Simulation summary

compound	space group	case	expt.	functional	remark	highest phonon wavenumber at q = 0 (without LO–TO splitting) [cm-1]
wurtzite HgTe	-	+0.75% biaxial strain in the (11-20) plane	HgTe (zinc blende, F-43m): highest zone-centre phonon = 116 cm⁻¹ (film, 1.5 K, resonant Raman scattering)	Stillinger-Weber (force field)	without LO-TO splitting	170
ThNi2Ge2	I4/mmm	-	-	SevenNet-l3i5 (machine-learned potential)	without LO-TO splitting	229
W2PtAl5	P4/mmm, no. 123	-	-	PET-OMat-S (machine-learned potential)	without LO-TO splitting	347
Pb2SSe	R-3m	+1.5% biaxial strain in the (0001) plane	-	DFT (PBEsol)	without LO-TO splitting	185
corundum-type In2S3	-	+1.6% biaxial strain in the (0001) plane	unstrained In2S3 (tetragonal defect spinel, I41/amd): highest zone-centre phonon = 367 cm⁻¹ (Raman scattering)	DFT (PBE)	without LO-TO splitting	308
YLuO3	R-3c, no. 167	-	-	SevenNet-0 (machine-learned potential)	without LO-TO splitting	626
ordered Sn0.5Ge0.5O2	Cmmm, no. 65	+1% uniaxial strain along [100]	-	DFT (PBE)	without LO-TO splitting	737
rock-salt SnS	-	-	-	PET-OMAD-S (machine-learned potential)	without LO-TO splitting	44
TaTe2	-	sheet, +4.5% biaxial strain in its plane	-	DFT (r2SCAN)	without LO-TO splitting	185
ordered BeSe0.75S0.25	P-43m, no. 215	-3% biaxial strain in the (111) plane	-	GFN1-xTB (tight binding)	without LO-TO splitting	678
In6PAs5	P3m1, no. 156	+1.2% biaxial strain in the (0001) plane	-	GFN1-xTB (tight binding)	without LO-TO splitting	333
ordered Cd0.5Zn0.5O	P3m1, no. 156	-	-	PET-OMat-S+D3(BJ) (machine-learned potential)	without LO-TO splitting	530
NaTaS3	R3c, no. 161	-	-	vdW-DF-cx	without LO-TO splitting	481
LiCu2	P-3m1, no. 164	-	-	PET-OMAD-S (machine-learned potential)	without LO-TO splitting	402
2H-WSe2	P63/mmc, no. 194	at 1.5 GPa	WSe2 (P63/mmc) at ambient pressure: highest zone-centre phonon = 310 cm⁻¹ (resonant Raman scattering)	PBE+D3(BJ)	without LO-TO splitting	309
Ge4HfSnO8	P2/m	-	-	MACE-MPA-0 (machine-learned potential)	doubtful: it relaxed to a cell whose proportions differ from the given one's by over 8%; without LO-TO splitting	648
ordered Sn0.5Ge0.5	P63mc, no. 186	+2.4% biaxial strain in the (11-20) plane, other dimensions held	-	PET-OMAD-S (machine-learned potential)	without LO-TO splitting	213
ordered W0.5Mo0.5O3	P4mm, no. 99	-	-	PET-OMAD-S (machine-learned potential)	without LO-TO splitting	997
Cu2SSe	R3m	-	-	MACE-MPA-0 (machine-learned potential)	without LO-TO splitting	282
ordered HgSe0.5Te0.5	P3m1, no. 156	-	-	PBE+D3(BJ)	without LO-TO splitting	161
WCrO6	P4/mmm, no. 123	-	-	MACE-MPA-0 (machine-learned potential)	without LO-TO splitting	719
KBaZrNbO6	F-43m, no. 216	-	-	DFT (PBEsol)	without LO-TO splitting	838
ordered Ga0.5Al1.5O3	R3, no. 146	-	-	DFT (PBE)	without LO-TO splitting	701
AlPO4	I-4	-1% biaxial strain in the (001) plane	-	DFT (PBEsol)	without LO-TO splitting	1086